Formula	Space group	System	Method	Result	experiment
trigonal In3BP3As	#156	-	MACE-MPA-0 (machine-learned potential)	mean atomic volume 24 Å³ per atom	-
tetragonal Sc2OS2	#129	-	HSE06	calculated minimum direct band gap 0.704 eV	-
orthorhombic Zr3Se	#63	-	PBEsol	DOS within ~0.2 eV of EF 0.616 states/eV per atom	-
2H-tungsten(IV) telluride	-	-	HSE03	calculated bandgap energy 1.1 eV	WTe2 (1T' monolayer, Pmn21): band gap 0.06 eV (monolayer, film, ARPES)
orthorhombic ordered In0.8Al0.2P0.6Sb0.4	#44	-	r2SCAN	enthalpy of formation -0.3 eV atom⁻¹	-
A15 V3Pd	Pm-3n	-	r2SCAN	unit cell dimension a 4.786 Å; mass per unit volume 7.853 g/cm3; mean NN distance 2.464 Å	a = 4.816 Å (Cr3Si type)
SrIrGe3	I4mm	-	r2SCAN	unit cell dimension a 4.480 Å; cell parameter along the c axis 10.11 Å; mass per unit volume 8.148 g/cm3; mean NN distance 2.609 Å; shortest Sr–X distance (X in the first shell) 3.290 Å; maximum first-shell bond length around strontium 3.539 Å	-
tetragonal Co4Cu	#87	on the lattice of Ir4Cu	LDA	magnetization M 1.4 μB per atom	-
chalcopyrite-type zinc silicon diphosphide	-	-0.8% biaxial strain in the (001) plane	TASK	hole effective mass (harmonic mean over directions) 0.336 mₑ	unstrained ZnSiP2 (I-42d): hole mass 0.4 m_e
rhombohedral RuCo2Ni2Si10	#160	at 3 GPa	optB88-vdW	DOS within ~0.4 eV of EF 0.271 states/eV per atom	-
triclinic Fe4Sb5O13	#2	on the lattice of Fe4As5O13	mBEEF	DOS within ~0.4 eV of EF 0.187 states/eV per atom; spin polarization around the Fermi energy -99.86 %; maximum atom-resolved spin moment 4.096 μ_B	-
CdSc4Ir2	R-3m	-	PBEsol	DOS within ~0.2 eV of EF 0.697 states/eV per atom; isotropic shear modulus μ (Hill approximation) 33.11 GPa; Hill Young's modulus EH 90.81 GPa; C11 155.2 GPa; C12 105.5 GPa; C13 92.54 GPa	-
monoclinic Te2SeSO8	#8	-	PBEsol	mean atomic volume 15 Å³ per atom	-
LaPtPdIn2	P4/nmm	+2.25% shear strain between [110] and [001]	SevenNet-l3i5 (machine-learned potential)	strain energy 0.358 meV per atom; stress in shear 0.221 GPa	-
orthorhombic PbMgSn3Se2Te3	#38	-1% biaxial strain in the (001) plane	r2SCAN	mean atomic volume 29 Å³ per atom	-
Mo2As3	C2/m	+1% uniaxial strain along [001]	r2SCAN	mean atomic volume 18 Å³ per atom	-